First-principles data

r²SCAN run on Ba2Si3O8 (dibarium trisilicate) (P2_1/c), at T = 300 K finished: cubic anharmonic force as a percentage of the harmonic force at classical thermal displacements = 14, percentage contribution of four-phonon processes to the scattering of heat-carrying phonons = 14, tunnelling contribution as a percentage of thermal conductivity = 26
HSE06 + spin-orbit coupling run on ScSiTe3 (P-31m) finished: Seebeck tensor component S_aa at 600 K without doping = 100 μV K⁻¹, Seebeck tensor component S_aa at 900 K without doping = 33 μV K⁻¹, thermopower S (undoped, c direction, 600 K) = 732 μV K⁻¹, thermopower S (undoped, c direction, 900 K) = 656 μV K⁻¹
r²SCAN+U run on Ba2ZrMoO6 (I4/mmm) finished: rms vibrational amplitude of oxygen in the c direction at 298 K = 0.086 Å, square root of the mean-square displacement (MSD) of O along an axis normal to c at 298 K = 0.088 Å
r²SCAN run on ZnMoN2 (P63/mmc) (remark: without LO-TO splitting) finished: top zone-centre optical mode = 739 cm^-1
r²SCAN+U run on Sr2CoWO6 (P21/c) (remark: without LO-TO splitting) finished: top zone-centre optical mode = 837 cm^-1; vs experiment: Sr2CoWO6 (I4/m): highest zone-centre phonon 850 cm⁻¹ (powder, 295 K, unpolarised Raman scattering)
r²SCAN + spin-orbit coupling run on BaZrTeO6 (P-31c), free holes finished: S at carrier concentration 1e+18 cm⁻³ and T = 300 K = 692 μV K⁻¹, S at carrier concentration 1e+19 cm⁻³ and T = 300 K = 494 μV K⁻¹, S at carrier concentration 1e+20 cm⁻³ and T = 300 K = 300 μV K⁻¹, S at carrier concentration 1e+21 cm⁻³ and T = 300 K = 120 μV K⁻¹
r²SCAN+rVV10 run on AgIn4AlSe8 (P-42m), at 600 K finished: phonon frequency below which 50% of the heat is carried for a grain size of 100 nm = 36 cm^-1, phonon frequency below which 90% of the heat is carried for a grain size of 100 nm = 69 cm^-1
r²SCAN+rVV10 run on BrCl (Cmcm) finished: largest component of the Pockels tensor = 0.00 pm/V, maximum electro-optic figure of merit n³r = 0.00 pm/V, highest n³r normalized by the relative permittivity in the field direction = 0.00 pm/V